compound  symmetry  system  experimental value  theory  remark  result
In4GaBAs6  Cm  -  -  rSCAN  doubtful: it includes the strain energy of another functional's geometry  formation enthalpy -0.2 eV per atom
Pt2ZnAg  P4/mmm  -1% isotropic strain within the (001) plane  -  PBE  -  lowest q = 0 optical phonon frequency ν_opt (minus sign if imaginary) 99.56 1/cm
ScAlN2  P3m1  -3% biaxial strain in the (0001) plane  -  r2SCAN  -  volume per atom 12 Å3/atom
Mo4SeS  P3m1  cell parameters taken from Bi4SeS  -  LDA  -  DOS near E_F (about ±0.4 eV) 0.780 states/eV per atom
Al2AsSb  F-43m  -  -  HSE06  -  calculated electronic band gap 1.2 eV
LaBiS3  P3m1  -  -  PBE  -  elastic constant C33 60.97 GPa; elastic constant C44 25.15 GPa
GaBi  Pm-3m  -  -  PBEsol  -  DOS near E_F (about ±0.2 eV) 0.541 states/eV per atom
face-centered cubic Au  -  at a pressure of 16 GPa  Au (Fm-3m) at ambient pressure: plasma energy = 9.1 eV (Drude plasma energy)  PBE  -  DOS near E_F (about ±0.2 eV) 0.268 states/eV per atom; mean carrier speed at the Fermi energy 13.83 10⁵ m/s; ħω_p (directional average) 9.307 eV; directionally averaged resistivity–mean free path product 7.976 10⁻¹⁶ Ω m²
CdZnSeTe  P3m1  +3% isotropic strain within the (10-10) plane  -  PBEsol+D3(BJ)  doubtful: it includes the strain energy of another functional's geometry  elastic strain energy 36.04 meV per atom
wurtzite AlSb  P63mc  -  AlSb (F-43m): electronic permittivity = 10.24, refractive index = 3.2 (298 K)  PBEsol  doubtful  ⟨ε_∞⟩ 11.68; long-wavelength index of refraction (isotropic average) 3.418
SbTe4  P4/mcc  -  -  PBE  -  ρ 6.200 g/cm³; mean nearest-neighbour distance 2.932 angstrom; a 6.475 angstrom; unit-cell edge length c 8.077 angstrom; ⟨d⟩ from the Sb site to its 8 NNs 3.241 angstrom
Ag4SiCO6  C2  -  -  PBEsol  -  calculated electronic band gap 0.6 eV
GaAlSb2  F-43m  -  -  LDA  -  formation enthalpy -0.1 eV per atom
SnBiBr  P3m1  at a pressure of 1 GPa  -  r²SCAN+D3(BJ)  -  ρ 7.769 g/cm³; mean nearest-neighbour distance 3.094 angstrom; shortest Sn nearest-neighbour distance 3.018 angstrom; first-shell Sn bond distance (max.) 3.018 angstrom; relative volume variation -14.35 %
SrCdF4  P4/mmm  -  -  HSE06  -  calculated smallest direct gap 6.434 eV
BaSrHf2O6  Cmmm  ε_[100] = -1.5%, uniaxial  -  PBEsol  -  a 8.086 angstrom; b 8.266 angstrom; unit-cell edge length c 4.166 angstrom; ρ 8.087 g/cm³; mean nearest-neighbour distance 2.195 angstrom; shortest Ba nearest-neighbour distance 2.744 angstrom
In6PNAs2Sb2  Cm  +3.6% shear deformation between [100] and [010]  -  r2SCAN  -  elastic strain energy 3.890 meV per atom; τ 1.263 GPa
TaW3  Pm-3n  -2% biaxial strain in the (110) plane  -  EAM (force field)  -  elastic strain energy 20.15 meV per atom; average of the two in-plane principal stresses (tension taken as positive) -9.795 GPa
ZrGeSi4N8  Pm  ε_[001] = +3%, uniaxial  -  HSE06@PBE  -  calculated electronic band gap 3.7 eV
PbCdBr4  -  sheet, -0.5% biaxial strain in its plane  -  PBEsol  -  mean nearest-neighbour distance 2.816 angstrom; out-of-plane distance between the outermost atoms 3.324 angstrom; shortest Br nearest-neighbour distance 2.769 angstrom; first-shell Br bond distance (max.) 3.010 angstrom
Cd3SeTe2  I-4m2  -  -  PBEsol  -  polycrystalline shear modulus in the Voigt-Reuss-Hill approximation 14.45 GPa; polycrystalline Young's modulus (Hill) 39.13 GPa; elastic constant C11 69.35 GPa; elastic constant C12 27.31 GPa; elastic constant C13 38.81 GPa
Cs2Ge2Cl3Br3  Cm  -  -  PBEsol  -  bulk modulus K 16 GPa
In2AlSb3  Cc  -  -  PBEsol  -  volume per atom 33 Å3/atom
Pb2ZrNbO6  R3m  -  -  MACE-MPA-0 (machine-learned potential)  -  elastic constant C44 21.50 GPa; isotropic Poisson ratio (VRH) 0.364; longitudinal acoustic velocity (polycrystalline average) 4.512 km s⁻¹; transverse elastic wave velocity in the polycrystal 2.083 km s⁻¹; Debye temperature from elastic constants 284.4 K
Cd3ZnS2Se2  R3m  -3% isotropic strain within the (11-20) plane  -  PET-OMat-S (machine-learned potential)  -  elastic strain energy 12.51 meV per atom; average of the two in-plane principal stresses (tension taken as positive) -2.501 GPa
Li2CaGeO4  I-42m  -1.5% biaxial strain in the (001) plane  unstrained Li2CaGeO4 (I-42m): volume = 10.89 Å³/atom (diffraction)  SevenNet-l3i5 (machine-learned potential)  -  volume per atom 11 Å3/atom
L10 FePd  P4/mmm  AFM stacking of FM (100) layers  -  PBE  doubtful: it includes the strain energy of another functional's geometry  E − E_FM (reference started ferromagnetic) 99.18 meV per Fe atom
In4PAsSb2  Cm  +3% isotropic strain within the (001) plane  -  PBEsol  -  a 15.15 angstrom; b 4.552 angstrom; unit-cell edge length c 7.483 angstrom; ρ 5.318 g/cm³; mean nearest-neighbour distance 2.672 angstrom; shortest In nearest-neighbour distance 2.582 angstrom
Hf3V3Al6C10  P-3m1  -  -  PBEsol  -  formation enthalpy -0.4 eV per atom
KSbF6  P42/mcm  -  a = 5.16, c = 10.07 Å (single crystal, single-crystal X-ray diffraction); KSbF6 (cubic, Ia-3): density = 3.457 g/cm³  PBEsol  -  a 5.246 angstrom; unit-cell edge length c 9.818 angstrom; ρ 3.378 g/cm³; mean nearest-neighbour distance 1.995 angstrom; shortest Sb nearest-neighbour distance 1.905 angstrom; first-shell Sb bond distance (max.) 1.913 angstrom
Nb2S2TeSe  R3m  -0.75% biaxial strain in the (0001) plane  -  PBE+D3(BJ)  -  calculated electronic band gap 0.0 eV
Sr2RhO4  I4/mmm  at a pressure of 9 GPa  -  PBE  -  calculated electronic band gap 0.0 eV